SrSnGeO5 (space group C2/c); HSE06; calculated least direct gap 4.51 eV
SrYGa₃O₇ (space group Cmm2, no. 35); HSE06; calculated least direct gap 5.00 eV
ZnAl₂GeN₄ (space group I4̄2m, no. 121); HSE06; calculated least direct gap 4.28 eV
Ge2SiSb3 (space group C2/m); HSE06; calculated least direct gap 0.93 eV
BaAg4Te3 (space group Cmcm); HSE06; calculated least direct gap 0.86 eV
SnGeO₄ (space group I4₁md, no. 109); HSE06; calculated least direct gap 3.13 eV
thallium molybdate (space group C2, no. 5); r2SCANh; calculated least direct gap 4.33 eV; calculated band gap with spin-orbit coupling 3.98 eV; density 6.90 g/cm³; energy above competing phases -88 meV/atom
In₃GaO₆ (space group Ia3̄, no. 206), without spin polarization; r2SCAN; calculated least direct gap 1.85 eV
ZnTaO₃ (space group P1̄, no. 2); HSE06; calculated least direct gap 2.96 eV; calculated band gap with spin-orbit coupling 2.63 eV
SrCa(O₂)₂ (space group C2, no. 5); HSE06; calculated least direct gap 5.63 eV
In₂TeS₄ (space group I4/m, no. 87); HSE06; calculated least direct gap 2.71 eV; calculated band gap with spin-orbit coupling 2.42 eV
bismuth oxyfluoride (space group Pbcm, no. 57); HSE06; calculated least direct gap 4.41 eV; calculated band gap with spin-orbit coupling 3.95 eV [experimental value: BiOF (P4/nmm): band gap = 3.4 eV, optical gap = 3.67 eV (from a Tauc plot for an indirect gap, at an unstated temperature, by diffuse reflectance, on a powder)]